Computed values

Within hybrid DFT (HSE06), Cd4SeS3 [Pmn21, #31] is found to have a net spin moment of 0.00 μB per atom.
Within HSEsol, Rh2SiAsPTe [P21, #4] is found to have a net spin moment of 0.00 μB per atom.
Within DFT (r2SCAN), Cu5Li2S5 [R3m, #160] is found to have a net spin moment of 0.00 μB per atom.
Ba2C6F3 [P-3m1, #164] was studied in DFT (r2SCAN), where its net spin moment equals 0.00 μB per atom.
In the lab, MnCoGa2 (Fm-3m) shows a saturation moment per atom of 0.335 μB (5 K, magnetometry). MnCoGa2 [P21/c] was studied in DFT (r2SCAN), where its net spin moment equals 0.00 μB per atom.
Within DFT (r2SCAN), PdGe2 [Fm-3m, #225] is found to have a net spin moment of 0.00 μB per atom.
TcMo4Si3 [I4/mcm, #140] was studied in DFT (r2SCAN), where its net spin moment equals 0.00 μB per atom.
Within r²SCAN+U, Al4Cu3NdO12 [Im-3, #204] (remark: 4f moments left out) is found to have a net spin moment of 0.00 μB per atom.
Within r²SCAN+U, SnRh2NiCu4O8 [P2/m, #10] is found to have a net spin moment of 0.00 μB per atom.
ZnAg2O2 [P21/c, #14] was studied in DFT (r2SCAN), where its net spin moment equals 0.00 μB per atom.
La3In2Ga3O12 [Ia-3d] was studied in hybrid DFT (HSE06), where its net spin moment equals 0.00 μB per atom.
BiSbSe3 [P2/m, #10] was studied in r²SCAN+rVV10, where its net spin moment equals 0.00 μB per atom.